Computed values

formula  symmetry  case  functional  remark  result  observed
Ti2NbMoC4(11-20)  R-3m  film thickness 4.6 Å  HISS  -  density of states N(E) averaged over approximately E_F ± 0.2 eV 0.252 states/eV per atom  -
Pd6Au2Ag  C2/m  -  N12  -  density of states N(E) averaged over approximately E_F ± 0.4 eV 1.269 states/eV per atom  -
Pb4SnTe5(1 0 0)  Immm  film thickness 6.8 Å  HSE06  -  CBM depth below vacuum 4.33 eV  -
ZrFeNi3Pd  R3m  -  EAM (force field)  -  Hill shear modulus 64.24 GPa; modulus of elasticity (Hill average) 173.1 GPa; maximum zone-centre vibrational frequency of the computational cell 404.8 1/cm; VRH Poisson's ratio 0.348; polycrystalline longitudinal sound velocity 5.548 km/s; transverse wave speed c_T in a polycrystalline solid 2.682 km/s  -
pyrochlore Lu2Ti2O7  -  Ti-site W, 1 in every 8 substituted  PBEsol  doubtful: the moment doesn't fit the electron count, so bands are partly filled on this k-mesh  calculated widest DOS gap near the Fermi level E_F 2.141 eV; calculated energy gap between occupied and unoccupied states 0.000 eV  -
InGa4AlSb6  Pm  -  r2SCAN  -  a 7.607 Å; b-axis lattice constant 4.394 Å; unit-cell parameter c 10.75 Å  -
MgTiOs2  Cmmm  -  PBEsol  -  K_0 185 GPa  -
NbPd2  Immm  Pd-site Mn, 1 in every 18 substituted  r2SCAN  -  density of states N(E) averaged over approximately E_F ± 0.4 eV 0.613 states/eV per atom; spin polarization near the Fermi level -5.17 %; total spin moment per cell 3.71 Bohr magnetons; maximum site-projected spin moment 3.744 Bohr magnetons  -
AuInBi(10-10)  P63mc  film thickness 7.8 Å  MGGAC  doubtful  electron work function 4.16 eV  -
Cs2PtCl2Br2  Pmm2  neutral vacancy on the Cl sublattice, 28-atom supercell, referenced to the pure elements  HSE06  -  formation enthalpy 2.82 eV  -
MgLaSn2  I-42m  Y substituting for La (12-fold site), 1 in 8  r2SCAN  -  ΔE_sub 0.24 eV  -
LaIr2Ge2(1 0 0)  P4/nmm  film thickness 8.5 Å  PBEsol  -  surface energy γ 1.46 J/m2  -
Cu3AsSe4(0 1 0)  Pmn21  film thickness 13.4 Å  HSE06  -  electron work function 5.79 eV  -
La2Ni3PtGe4  C222  Al substituting for Ge (site 1 of 3), 1 in 12  r²SCAN+SOC  -  density of states N(E) averaged over approximately E_F ± 0.4 eV 0.582 states/eV per atom  -
Sr2AlNbO6  Fm-3m  Sc substituting for Nb, 1 in 4  r2SCAN  -  a 7.819 Å; avg. dopant–NN distance (6 neighbors) 2.068 Å; per-atom volume change ΔV/V_0 1.164 %  -
Y2ScIn3Se6(0 1 0)  C2/m  film thickness 6.0 Å  LDA  -  CBM depth below vacuum 3.78 eV  -
Sr2Sb2O2S3  C2/m  S-site Cl (10-fold site), 1 in every 9 substituted  TPSS  -  calculated widest DOS gap near the Fermi level E_F 0.717 eV; calculated energy gap between occupied and unoccupied states 0.000 eV  undoped Sr2Sb2O2S3 (P21/c): band gap 2.44 eV (powder, diffuse reflectance)
TiCu2Al4  R3m  -  HISS  -  density of states N(E) averaged over approximately E_F ± 0.4 eV 0.354 states/eV per atom  -
TiNb2Ge6  C222  -  HSE03  -  calculated energy gap 0.00 eV  -
Si4CGe3  Cm  -  PBEsol  -  transverse wave speed c_T in a polycrystalline solid 3.876 km/s; θ_D from the mean sound velocity 487.6 K  -
wurtzite InAs  P63mc  -  B3LYP  -  calculated widest DOS gap near the Fermi level E_F 0.316 eV; calculated energy gap between occupied and unoccupied states 0.316 eV  InAs (wurtzite, P63mc): band gap 0.48 eV (nanostructure, 10 K, polarized photocurrent spectroscopy)
InAl2Sb3  Cc  (010) surface, 13.3 Å film  HLE17  -  CBM depth below vacuum 4.42 eV  -
BaRh2Sb  R-3m  -  MACE-MPA-0 (machine-learned potential)  -  volume 25.7 Å^3/atom  -
WB2  R-3m  -  AM05  -  density of states N(E) averaged over approximately E_F ± 0.4 eV 0.161 states/eV per atom  -